First-principles data

## ordered Hf1.5Zr1.5CN [Pm, #6]
LDA results
lattice constant a: 5.617 Å
lattice constant b: 3.233 Å
lattice constant c: 7.991 Å
density: 10.17 g/cm³
mean distance to the nearest neighbour: 2.230 Å
β of the conventional cell: 104.2 °

## Ti3Zn [Pmm2, #25]
PBEsol results
lattice constant a: 2.777 Å
lattice constant b: 4.656 Å
lattice constant c: 4.887 Å
density: 5.493 g/cm³
mean distance to the nearest neighbour: 2.765 Å

## hexagonal InGaO3 [P63/mmc], +1.5% uniaxial strain along [0001]
PBEsol results
lattice constant a: 3.314 Å
lattice constant c: 12.24 Å
density: 6.631 g/cm³
mean distance to the nearest neighbour: 1.998 Å
shortest distance from O to its first shell of neighbours: 1.913 Å
longest distance from O to its first shell of neighbours: 2.195 Å
observed: unstrained InGaO3 (P63/mmc): a = 3.31, c = 12.039 Å (diffraction)

## Sc3AlN4 [P21/m], -1.2% biaxial strain in the (001) plane
r2SCAN results
lattice constant a: 5.337 Å
lattice constant b: 3.076 Å
lattice constant c: 10.36 Å
density: 4.315 g/cm³
mean distance to the nearest neighbour: 2.156 Å
shortest distance from Al to its first shell of neighbours: 2.084 Å

## Hg2PbP2 [P-4m2, #115], pressure: 1.5 GPa
PBE results
lattice constant a: 3.868 Å
lattice constant c: 7.846 Å
density: 9.483 g/cm³
mean distance to the nearest neighbour: 2.813 Å
shortest distance from Hg to its first shell of neighbours: 2.763 Å
longest distance from Hg to its first shell of neighbours: 2.831 Å

## NaLiMn2F7 [Imm2]
PBE+U results
lattice constant a: 7.493 Å
lattice constant b: 10.63 Å
lattice constant c: 7.794 Å

## tetragonal CsO2 [I4/mmm], at 0.5 GPa
PBE results
lattice constant a: 4.421 Å
lattice constant c: 7.296 Å
density: 3.840 g/cm³
mean distance to the nearest neighbour: 1.891 Å
shortest distance from Cs to its first shell of neighbours: 2.973 Å
longest distance from Cs to its first shell of neighbours: 3.198 Å
observed: CsO2 (I4/mmm) at ambient pressure: density = 3.77 g/cm³ (292 K, pycnometry in toluene); CsO2 (tetragonal, I4/mmm) at ambient pressure: a = 6.28 Å (powder X-ray diffraction)

## Cd4Fe6O13 [Fmm2, #42]
PBE+U results
lattice constant a: 12.82 Å
lattice constant b: 12.85 Å
lattice constant c: 9.049 Å

## ZnSnO3 [C2/m, #12]
PBEsol results
lattice constant a: 12.85 Å
lattice constant b: 3.235 Å
lattice constant c: 6.060 Å
density: 6.309 g/cm³
mean distance to the nearest neighbour: 1.957 Å
β of the conventional cell: 104.0 °

## Fe2AsBr [P-6m2], at 5 GPa
PBEsol results
lattice constant a: 3.583 Å
lattice constant c: 5.558 Å
density: 7.161 g/cm³
mean distance to the nearest neighbour: 2.381 Å
shortest distance from Br to its first shell of neighbours: 2.645 Å
longest distance from Br to its first shell of neighbours: 2.645 Å

## Ta2CrFe3 [Cmcm, #63]
PBE results
lattice constant a: 4.838 Å
lattice constant b: 8.130 Å
lattice constant c: 7.932 Å

## ordered Sn0.25Si0.75 [Fmm2, #42]
PBEsol results
lattice constant a: 4.015 Å
lattice constant b: 9.608 Å
lattice constant c: 10.16 Å
density: 3.439 g/cm³
mean distance to the nearest neighbour: 2.413 Å

## ordered MoS1.25Se0.25Te0.5 [P3m1, #156], pressure: 3 GPa
PBE+D3(BJ) results
lattice constant a: 3.216 Å
lattice constant c: 24.30 Å
density: 6.700 g/cm³
mean distance to the nearest neighbour: 2.456 Å
shortest distance from Se to its first shell of neighbours: 2.516 Å
longest distance from Se to its first shell of neighbours: 2.516 Å

## Ti3NbB4 [Pm, #6], -3.6% isotropic strain within the (010) plane
PBE results
lattice constant a: 4.447 Å
lattice constant b: 3.117 Å
lattice constant c: 5.917 Å
density: 5.664 g/cm³
mean distance to the nearest neighbour: 2.077 Å
shortest distance from Nb to its first shell of neighbours: 2.330 Å

## ordered Mg0.5Zn0.5F2 [Cmmm, #65], -2.25% isotropic strain within the (001) plane
LDA results
lattice constant a: 6.336 Å
lattice constant b: 6.366 Å
lattice constant c: 3.117 Å
density: 4.377 g/cm³
mean distance to the nearest neighbour: 1.931 Å
shortest distance from Mg to its first shell of neighbours: 1.913 Å

## ordered In0.25Al0.75P0.5As0.5 [Pmm2, #25], +0.8% [100] uniaxial strain
r2SCAN results
lattice constant a: 4.037 Å
lattice constant b: 4.017 Å
lattice constant c: 11.33 Å
density: 3.684 g/cm³
mean distance to the nearest neighbour: 2.431 Å
shortest distance from As to its first shell of neighbours: 2.444 Å

## GdCr4Ga2 [P4_2/mnm, #136]
PBE+U results
lattice constant a: 7.327 Å
lattice constant c: 4.208 Å

## PdNi3Si4 [Pm, #6]
PBE results
lattice constant a: 5.308 Å
lattice constant b: 3.372 Å
lattice constant c: 5.794 Å
density: 6.323 g/cm³
mean distance to the nearest neighbour: 2.322 Å
β of the conventional cell: 90.29 °

## YScTaNbO8 [P2, #3]
r2SCAN results
lattice constant a: 4.985 Å
lattice constant b: 5.658 Å
lattice constant c: 5.183 Å
density: 6.095 g/cm³
mean distance to the nearest neighbour: 1.960 Å
β of the conventional cell: 93.27 °

## ordered Zr0.5Ti0.5Si2 [C2/m, #12]
r2SCAN results
lattice constant a: 14.26 Å
lattice constant b: 3.616 Å
lattice constant c: 7.231 Å
density: 4.479 g/cm³
mean distance to the nearest neighbour: 2.515 Å
β of the conventional cell: 90.09 °

## ordered In0.5Al0.5N [P3m1, #156]
r2SCAN results
lattice constant a: 3.314 Å
lattice constant c: 16.33 Å
density: 5.448 g/cm³
mean distance to the nearest neighbour: 1.963 Å
shortest distance from In to another atom: 2.094 Å

## SbVBr8 [P2, #3]
PBE+D3(BJ) results
lattice constant a: 6.423 Å
lattice constant b: 7.649 Å
lattice constant c: 6.563 Å
density: 4.411 g/cm³
mean distance to the nearest neighbour: 2.481 Å
β of the conventional cell: 108.6 °

## SrZrB4C4 [P4/m, #83]
PBEsol results
lattice constant a: 5.350 Å
lattice constant c: 3.489 Å
density: 4.491 g/cm³
mean distance to the nearest neighbour: 1.751 Å

## Y2Se2Te [I-4m2, #119]
PBEsol results
lattice constant a: 4.322 Å
lattice constant c: 17.57 Å
density: 4.688 g/cm³
mean distance to the nearest neighbour: 2.782 Å
shortest distance from Se to its first shell of neighbours: 2.683 Å
longest distance from Se to its first shell of neighbours: 2.802 Å

## ordered W0.5Mo0.5O3, free-standing 2D crystal
PBE results
lattice constant a: 3.740 Å
lattice constant b: 3.776 Å
mean distance to the nearest neighbour: 1.803 Å
height between the outermost atoms: 6.467 Å
shortest distance from W to its first shell of neighbours: 1.690 Å
longest distance from W to its first shell of neighbours: 1.943 Å

## BaSrZr2O6 [P4/mmm]
PBE results
lattice constant a: 4.205 Å
lattice constant c: 8.410 Å
density: 5.621 g/cm³
mean distance to the nearest neighbour: 2.267 Å
shortest distance from Zr to its first shell of neighbours: 2.073 Å
longest distance from Zr to its first shell of neighbours: 2.132 Å

## MgCdTe2 [P4/mmm], -0.5% uniaxial strain along [001]
LDA results
lattice constant a: 4.178 Å
lattice constant c: 5.880 Å
density: 6.339 g/cm³
mean distance to the nearest neighbour: 2.940 Å
shortest distance from Mg to its first shell of neighbours: 2.940 Å
longest distance from Mg to its first shell of neighbours: 2.955 Å

## InTe [P6_3/mmc, #194], +0.75% [11-20] uniaxial strain
PBE+D3(BJ) results
lattice constant a: 4.316 Å
lattice constant c: 17.55 Å
density: 5.660 g/cm³
mean distance to the nearest neighbour: 2.825 Å
shortest distance from Te to its first shell of neighbours: 2.860 Å
longest distance from Te to its first shell of neighbours: 2.863 Å
observed: unstrained InTe (tetragonal, I4/mcm): density = 6.29 g/cm³

## Na2CoGeO4 [Pmn21], +2% biaxial strain in the (100) plane
PBEsol results
lattice constant a: 6.287 Å
lattice constant b: 6.334 Å
lattice constant c: 5.461 Å
density: 3.689 g/cm³
mean distance to the nearest neighbour: 1.923 Å
shortest distance from Ge to its first shell of neighbours: 1.770 Å

## K2Hf4Cr2O13 [C2/m, #12]
PBE+U results
lattice constant a: 15.80 Å
lattice constant b: 4.001 Å
lattice constant c: 9.617 Å
β of the conventional cell: 97.40 °

## BaMn2Sb2 [I4/mmm, #139], -1.2% [110] uniaxial strain
PBEsol results
remark: not the ground state
lattice constant a: 4.417 Å
lattice constant c: 12.64 Å
density: 6.609 g/cm³
mean distance to the nearest neighbour: 2.823 Å
shortest distance from Mn to its first shell of neighbours: 2.644 Å
longest distance from Mn to its first shell of neighbours: 2.644 Å
observed: unstrained BaMn2Sb2 (tetragonal ThCr2Si2-type, I4/mmm): a = 4.397, c = 14.33 Å (single crystal, 300 K, single-crystal XRD)

## MgZr2TiBi2 [Immm, #71], -1% isotropic strain within the (001) plane
PBE results
lattice constant a: 4.128 Å
lattice constant b: 4.402 Å
lattice constant c: 15.03 Å
density: 8.181 g/cm³
mean distance to the nearest neighbour: 2.980 Å
shortest distance from Ti to its first shell of neighbours: 3.017 Å